Calculated properties

## tetragonal MgXe$_{2}$ [P4/nmm]
r²SCAN+rVV10 results
volume: 49.1 Å³ per atom

## monoclinic C$_{2}$H$_{6}$TeI$_{2}$ [C2/c]
r²SCAN+rVV10 results
volume: 18.1 Å³ per atom
measured: volume = 18.22 Å³/atom (120 K, diffraction)

## Zr3BiTe [P21/m]
r²SCAN+rVV10 results
volume: 24.6 Å³ per atom

## orthorhombic CuNi$_{5}$Pd$_{6}$ [Immm]
r2SCAN results
volume: 13.0 Å³ per atom

## tetragonal CuIn$_{4}$Ir [I4/mcm]
r2SCAN results
volume: 20.0 Å³ per atom

## AgBSe2 [Pna21]
r2SCAN results
volume: 19.4 Å³ per atom

## Sr4Pt9Al24 [P-1]
r2SCAN results
volume: 17.8 Å³ per atom

## monoclinic C$_{22}$H$_{14}$O$_{3}$ [Cc]
r²SCAN+rVV10 results
volume: 9.6 Å³ per atom